Ta3Nb3Sn2 in Pmm2, Zr substituting for Ta (site 2 of 2), 8.33% Zr / GGA-PBEsol / cell parameter a: 5.218 Å / unit cell dimension b: 5.327 Å / lattice parameter c: 5.272 Å / avg. dopant–NN distance (14 neighbors): 3.084 Å / volume change per atom: 0.741 %
trigonal Ge₅Si₇ in P3m1, #156, point defect Al_Ge (site 5 of 5), x_Al = 5% / GGA-PBEsol / cell parameter a: 3.896 Å / lattice parameter c: 19.39 Å / avg. dopant–NN distance (4 neighbors): 2.434 Å / volume change per atom: 0.161 %
InSbTeSe₂, two-dimensional crystal / GGA-PBEsol / cell parameter a: 4.074 Å / unit cell dimension b: 7.028 Å / mean NN distance: 2.785 Å / thickness between the outermost atoms: 6.805 Å / average nearest-neighbor distance around Te (CN = 3): 3.082 Å / average nearest-neighbor distance around Se (CN = 3): 2.728 Å
tetragonal SnSi₃ in P4̄m2, #115 / GGA-PBEsol / cell parameter a: 4.027 Å / lattice parameter c: 5.732 Å
211 MAX phase V₂AlC / GGA-PBE / cell parameter a: 2.914 Å / lattice parameter c: 13.15 Å / density: 4.839 g cm⁻³ / mean NN distance: 2.202 Å / separation of the closest pair of atoms: 2.022 Å; vs measured: a = 2.913, c = 13.14 Å (H phase (Cr2AlC type)), density 4.81 g/cm³ (polycrystal)
tetragonal Zr₂TaC₂N in I4/mmm, #139 / r²SCAN / cell parameter a: 3.258 Å / lattice parameter c: 13.73 Å / density: 9.146 g cm⁻³ / mean NN distance: 2.237 Å / separation of the closest pair of atoms: 2.193 Å
NiAs-type MnSe in P63/mmc, Ag substituting for Mn, 1 in 18 / GGA-PBE / cell parameter a: 3.797 Å / lattice parameter c: 6.191 Å / avg. dopant–NN distance (6 neighbors): 2.780 Å / volume change per atom: 0.724 %
monoclinic HfCl₄ in P2/c, #13 / PBE+D3(BJ) / cell parameter a: 6.311 Å / unit cell dimension b: 7.376 Å / lattice parameter c: 6.186 Å / density: 3.899 g cm⁻³ / mean NN distance: 2.385 Å / β (conventional cell): 108.7 °; vs measured: a = 6.327, b = 7.377, c = 6.2 Å (diffraction, on the paper's own axes), density 3.9 g/cm³
NaCl-type CdS, point defect Zn_Cd, 1/16 substitution / GGA-PBEsol / cell parameter a: 5.393 Å / avg. dopant–NN distance (6 neighbors): 2.625 Å / volume change per atom: -0.669 %
orthorhombic SrTiO₃ in Amm2, #38, point defect Nb_Ti, x_Nb = 25% / GGA-PBEsol / cell parameter a: 3.929 Å / unit cell dimension b: 5.556 Å / lattice parameter c: 5.556 Å / avg. dopant–NN distance (6 neighbors): 1.970 Å / volume change per atom: 2.408 %
Al2CS in R3m, under -2% of biaxial strain in the (0001) plane (on the ordered crystal's own axes) / GGA-PBE / cell parameter a: 3.386 Å / lattice parameter c: 18.38 Å
rhombohedral Sb₂Se₂Te in R3m, #160 / PBE+D3(BJ) / cell parameter a: 4.108 Å / lattice parameter c: 28.58 Å / density: 6.309 g cm⁻³ / mean NN distance: 2.909 Å / mean interlayer distance: 9.528 Å; vs measured: a = 4.112, c = 29.495 Å (diffraction)